Task: estimate the MACE-MPA-0 (machine-learned potential) result for Hf₂MoN₃ in I4/mmm, no. 139.
Answer: bulk elastic modulus 309 GPa

Task: estimate the GGA-PBEsol result for Ge3Si5C4 in Pm (at 15 GPa).
Answer: density of states within about 0.4 eV of the Fermi energy 0.177 states/eV per atom

Task: estimate the r2SCAN meta-GGA result for SiSn in P3m1.
Answer: computed minimum direct energy gap 0.611 eV

Task: estimate the HSE06@PBE result for Al₃AsP₂ in P3m1, no. 156 (biaxial ε∥ = -3.6%, (0001) plane).
Answer: computed energy gap 1.56 eV

Q: What does GGA-PBE give for PbS₆Zn₅ in P3m1, no. 156?
A: The effective mass of electrons is 0.98 mₑ.

Q: What does LAK give for AlCGaO in P3m1, no. 156 (remark: doubtful: it includes the strain energy of another functional's geometry)?
A: The formation enthalpy is -0.98 eV per atom.

Q: What does GGA-PBEsol give for HfNb2TiO8 in Cmm2 (+1.5% uniaxial strain along [001])?
A: The density of states within about 0.4 eV of the Fermi energy is 0.471 states/eV per atom, the spin polarization near EF is 47.60 %, the largest atomic spin magnetic moment is 0.563 Bohr magnetons, the strain energy per atom is 2.018 meV per atom and the uniaxial tensile stress (negative in compression) is 4.218 GPa.

Task: estimate the HSE06@PBE result for LiSbTe2 in P-3m1 (-3% uniaxial strain along [0001]).
Answer: computed energy gap 0.81 eV

Q: What does SevenNet-0 (machine-learned potential) give for O₆Si₂SnZn in C2/c, no. 15?
A: The formation enthalpy is -2.20 eV per atom.

Q: What does r2SCAN+SOC give for K2InBO4 in F-43m?
A: The computed energy gap is 2.69 eV.

Task: estimate the HSE06 hybrid DFT result for a 2D form of SeSnTe (remark: doubtful: this k-mesh is coarse for a metal).
Answer: work function Φ 5.29 eV

Task: estimate the RPBE+U result for TiSi2O6 in C222 (-0.75% biaxial strain in the (100) plane).
Answer: direction-averaged hole mass mh (harmonic mean) 2.215 mₑ

Q: What does LDA (VWN) give for rock-salt ZrC in Fm-3m?
A: The density of states within about 0.2 eV of the Fermi energy is 0.156 states/eV per atom and the mean Fermi speed is 5.533 10⁵ m/s.

Q: What does r2SCAN meta-GGA give for ordered Ta₀.₅Nb₀.₅O₂ in P2₁/c, no. 14 (-3% [100] uniaxial strain)?
A: The longest O bond length in the first coordination shell is 2.097 Å and the strain averaged over the two transverse directions is 1.059 %.

Q: What does GGA-PBE give for MoN₂Zr in R3̄m, no. 166?
A: The lattice parameter along the a axis is 3.198 Å, the length of lattice vector c is 15.04 Å, the volumetric mass density is 8.049 g/cc, the avg. NN distance rNN is 2.228 Å, the shortest Zr nearest-neighbour distance is 2.238 Å and the longest Zr bond length in the first coordination shell is 2.238 Å.

Q: What does MACE-MPA-0+D3(BJ) (machine-learned potential) give for O₆PbSrTi₂ in Fm3̄m, no. 225 (lattice parameters set to BaSrTi₂O₆ values) (remark: without LO-TO splitting)?
A: The ω_max(Γ) is 776 cm⁻¹.

Task: estimate the PET-MAD-S 1.6 (machine-learned potential) result for ordered Sn₀.₁₂₅Ge₀.₁₂₅Si₀.₇₅ in Pm, no. 6 (+0.75% [010] uniaxial strain).
Answer: strain energy per atom 0.412 meV per atom and uniaxial tensile stress (negative in compression) 0.827 GPa

Task: estimate the GGA-PBEsol result for HfTi3O8 in C2/m (+2% biaxial strain in the (100) plane).
Answer: mean atomic volume 11.1 Å³ per atom

Q: What does rVV10 give for B₃N₄Sb in Amm2, no. 38?
A: The formation enthalpy is -0.10 eV per atom.

Task: estimate the PET-OMAD-S+D3(BJ) (machine-learned potential) result for Bi₂Cl₈Hg₃S₂ in C2/m, no. 12.
Answer: mean atomic volume 25.1 Å³ per atom
Measurements on it find a volume of 26.40 Å³/atom (293 K, diffraction).

Q: What does PBE+U give for Co₂FeK₅O₆ in I4̄2d, no. 122?
A: The lattice parameter along the a axis is 8.526 Å and the length of lattice vector c is 14.15 Å.

Task: estimate the GGA-PBEsol result for a sheet of GaTe (+2% biaxial strain in its plane).
Answer: VBM depth below vacuum 5.29 eV

Task: estimate the GGA-PBEsol result for bismuth tetroxide (BiO₂) in P4₂/mnm, no. 136 (at 8 GPa).
Answer: density of states within about 0.2 eV of the Fermi energy 0.352 states/eV per atom

Q: What does GGA-PBE give for Ag₂CuSn in Pm, no. 6?
A: The volumetric mass density is 9.225 g/cc, the avg. NN distance rNN is 2.818 Å, the lattice parameter along the a axis is 5.125 Å, the lattice parameter b is 4.675 Å, the length of lattice vector c is 5.982 Å and the β angle of the conventional unit cell is 91.38 °.